α-PtO2 (space group P-3m1) by r2SCAN+rVV10 → calculated band gap Eg 1.67 eV; vs measured: PtO2 (P-3m1): band gap 1.3 eV (film, optical)
lead technetium oxide (PbTcO3) (space group C2221) by r²SCAN → crystallographic density Dx 8.83 g/cm3, cohesive energy of the solid 4.98 eV/atom
Al2HfO5 (space group P2/m) by r²SCAN → crystallographic density Dx 5.80 g/cm3, formation energy with respect to competing phases 81 meV per atom, cohesive energy of the solid 6.88 eV/atom
Cu15Sb4BSe20 (space group I-4) by r²SCAN → volume 21.7 A^3/atom
Bi2Ge2O7 (space group C2/m), (010) surface by r²SCAN → ionization energy 5.69 eV
La2TeO6 (space group P321) by HSE06 → calculated Eg^dir 4.73 eV, calculated fundamental gap including spin–orbit effects 4.72 eV; vs measured: La2TeO6 (P212121): optical gap 4.3 eV (roughly, at an unstated temperature, from a diffuse-reflectance Tauc plot, on a powder)
Hf(SeO3)2(100) slab (space group Pa-3) by r2SCAN+rVV10 → surface energy 0.77 J/m^2
Ba4CuNiTi2O12 (space group Cm) by r²SCAN (remark: the magnetic order is undecided) → maximum local magnetic moment 0.40 μB, net magnetization 0.04 T, ferromagnetic stabilization energy relative to the lowest competing magnetic order 0.0 meV per magnetic atom
Ti2ReBe intermetallic (space group P4/mmm) by r²SCAN → calculated band gap Eg 0.00 eV
LaSiC6 (space group P6/mmm) by r2SCAN+D4 → volume 12.2 A^3/atom
LaThPd2As2O2 (space group P4mm) by r²SCAN → volume 18.0 A^3/atom
Mg2Sc2O5 (space group Pbam) by derived from the study of a defect (r2SCAN, against HSE06's band edges), and from the study of self-trapping (r2SCAN, with the carrier's self-interaction removed) → ΔE for replacing h⁺ with H⁺ -1.25 eV
MgHf5TiTaN10 (space group Cm) by r²SCAN → crystallographic density Dx 10.15 g/cm3, formation energy with respect to competing phases 56 meV per atom, cohesive energy of the solid 6.92 eV/atom, electronic DOS g(EF) 0.07 per eV per atom
BiB3O6 (space group Pca21) by r2SCAN+rVV10 → formation energy per atom -2.37 eV/atom
Na5IO6 (space group C2/m), (010) surface by r²SCAN → surface energy 0.60 J/m^2
nickel telluride (Ni2Te) (space group P4/nmm) by r²SCAN → formation energy per atom -0.02 eV/atom
Ti2PTe2 (space group P-3c1) by r2SCAN+rVV10 → volume 22.7 A^3/atom
Ba4Sr4Zn4TaW3O24 (space group P-43m) by r²SCAN → magnetic moment per atom 0.00 μB/atom
Li8Zn4Al2VSbS16(11-1) slab (space group P2) by band alignment in G0W0 (on r2SCAN's bands) (remark: from the mean of two faces 0.6 eV apart) → G₀W₀ ionization energy (IE) of the lowest-energy facet 7.20 eV, EA (G0W0) 4.43 eV
Y2NiSiCl2 (space group P3m1), neutral Cl vacancy, Cl-rich by r2SCAN+rVV10 → E_f 4.44 eV
copper tungsten telluride (Cu2WTe4) (space group I-42m) by rev-vdW-DF2 → volume 27.7 A^3/atom
SO2F2 (space group Fmm2) by HSE06 → calculated Eg^dir 8.46 eV
lithium yttrium iodide (LiY2I3) (space group I4/mmm), against: water by G0W0@r2SCAN → calculated Eg^G₀W₀ 1.25 eV
Tl2W3O12 (space group C2/c) by r2SCAN+U → formation energy per atom -1.75 eV/atom